At the r2SCAN+rVV10 level, NbOsMg2K4O6F6 [I4/mmm] shows a formation energy of -2.84 eV per atom.

At the HSE06 level, FeZn2CuO4 [P-3m1] shows a formation energy of -1.39 eV per atom.

At the r²SCAN level, beta-elemental tin shows a formation energy of 0.13 eV per atom. In the lab, Sn (grey, Fd-3m) shows a formation enthalpy of -2.09 kJ/mol (298 K, relative to white Sn).

According to r²SCAN, CrDyGeO5 [C2/c] has a formation energy of -2.67 eV per atom.

According to HSE06, GeSiH2 [P-3m1] has a formation energy of 0.06 eV per atom.

According to r2SCAN+rVV10, BiNi2Mn [P63/mmc] has a formation energy of 0.01 eV per atom.

At the r²SCAN level, Ru3Au5 [C2/m] shows a formation energy of 0.04 eV per atom.

At the r²SCAN level, NiLa3Ge2 [Pnma] shows a formation energy of -0.81 eV per atom.

At the r²SCAN level, FeSrBa2N3 [P21/m] shows a formation energy of -0.66 eV per atom.

At the r²SCAN level, Ni2NbHf [P4/nmm] shows a formation energy of -0.28 eV per atom.

According to r²SCAN, ordered Cd0.4Zn0.6Se [I-4m2] has a formation energy of -0.80 eV per atom.

At the r²SCAN level, TaMgO [P21/m] shows a formation energy of -1.90 eV per atom.

At the r2SCAN+U level, ordered Zr0.5Ti0.5O2 [C2] shows a formation energy of -3.52 eV per atom. Experiment gives ZrTiO4 (alloy, Pbcn) a formation enthalpy of -2024 kJ/mol (298.15 K, oxide-melt solution calorimetry).

According to r²SCAN, La6O10 [C2/m] has a formation energy of -3.48 eV per atom.

At the r²SCAN level, In2BaGe6As2 [R-3m] shows a formation energy of -0.33 eV per atom.

At the r2SCAN+rVV10 level, WSi2O7 [P21] shows a formation energy of -2.73 eV per atom.